V47WN24 (Cm) | DFT (r2SCAN) | enthalpy of formation: -1.07 eV atom⁻¹
As2Te2S (R-3m), Al_i defect | a hydrogen-like model (on r2SCAN+rVV10's band mass) (remark: a hydrogen-like estimate) | position of the defect's donor level below E_CBM: 0.00 eV
Zr6N (P-31m) | DFT (r2SCAN) | enthalpy of formation: -0.57 eV atom⁻¹
SiTe (Cmc21) | hybrid DFT (HSE06) | calculated smallest direct band-gap energy E_g,dir: 1.04 eV | calculated band gap in the presence of spin-orbit coupling: 0.91 eV [measured: SiTe (amorphous): optical gap 1.24 eV (mobility edge to mobility edge transition, pump-probe reflectivity)]
TaNbS4 (Pm) | vdW-DF3-opt2 | cell volume per atom: 19.2 Å³ per atom
Ra12CaAu7 (0001) surface (R-3) | DFT (r2SCAN) | surface energy σ: 0.40 J m⁻²
V5GeSi2 (Fmmm), (111) surface | DFT (r2SCAN) (remark: on (111), next to V) | DFT-r2SCAN energy of side-by-side H2 dissociation products: -0.99 eV
VSn2 (Fddd) | DFT (PBEsol) | bulk modulus B_0: 108 GPa
BaDy2O4 (Pnma) | hybrid DFT (HSE06) (remark: 4f levels left out) | calculated smallest direct band-gap energy E_g,dir: 4.75 eV
HoRh2Sn (I4/mmm) | DFT (r2SCAN) | enthalpy of formation: -0.88 eV atom⁻¹
ZrTi3 (11-20) surface (P63/mmc) | DFT (PBEsol) | surface energy σ: 2.07 J m⁻²
Co2NbSi (Fm-3m) | DFT (r2SCAN) | cell volume per atom: 12.6 Å³ per atom
Ru15PtB24 (P3m1) | DFT (r2SCAN) | cell volume per atom: 9.4 Å³ per atom
AgB3O5 (Pna21) | r2SCANh | calculated smallest direct band-gap energy E_g,dir: 3.77 eV | calculated band gap in the presence of spin-orbit coupling: 3.63 eV | crystal density: 4.41 g cm⁻³ | decomposition energy ΔE_d (compound minus competing phases): 6 meV/atom
Cu2HgSiTeS3 (Cm) | HSE06 with spin-orbit coupling where it matters, at 300 K | valence-band DOS effective mass m_d* from HSE06: 1.83 m0
Y5Si4 (100) surface (P21/c) | DFT (r2SCAN) | surface energy σ: 1.12 J m⁻²
Sr6Al7O16 (I-43d) | DFT (r2SCAN) | enthalpy of formation: -3.25 eV atom⁻¹
spinel Lu2CdSe4, neutral V_Cd defect, Cd-rich chemical potentials | r2SCAN+rVV10 | E_f: 3.42 eV
Tl2MoO4 (C2) | r2SCAN+rVV10 | enthalpy of formation: -1.68 eV atom⁻¹
bcc SF6 (Im-3m) | DFT (r2SCAN) | cell volume per atom: 14.5 Å³ per atom [measured: SF6 (C2/m): volume 12.64 Å³/atom (diffraction)]
Bi16Zr7SnO40 (Cm) | r2SCANh | calculated band gap in the presence of spin-orbit coupling: 2.10 eV | crystal density: 9.26 g cm⁻³
GaPb2Sb (I-42d), (112) surface | r2SCAN+rVV10 | surface energy σ: 0.47 J m⁻²
Mn3NiN antiperovskite | DFT (r2SCAN) | modulus of rigidity: 85 GPa | Young's modulus E: 212 GPa
InAl4Sb5 (Imm2) | HSEsol | enthalpy of formation: -0.25 eV atom⁻¹